calcium gallium phosphide (Ca₃Ga₂P₄) (C2/c, No. 15), Hᵢ
functional: r2SCAN with HSE06 band edges
(+/-) level relative to the valence band maximum: 0.48 eV
(+/-) level's depth below the conduction band minimum: 1.21 eV

strontium gadolinium oxide (SrGd₂O₄) (Pnma, No. 62)
functional: r2SCAN
V/N: 15.1 Å3/atom
experiment: volume = 15.12 Å³/atom (diffraction)

bulk Janus 2H-molybdenum sulfoselenide, F_Se, at the chemical potential limit most favorable to the defect
functional: r2SCAN+rVV10 with HSE06 band edges
defect formation energy at mid-gap: 1.37 eV

Ba2LaInTe5 (Cmc21), (010) surface, ending in Te over Te, from the bulk band edges
functional: r2SCAN+rVV10
E_vac − E_CBM: 4.80 eV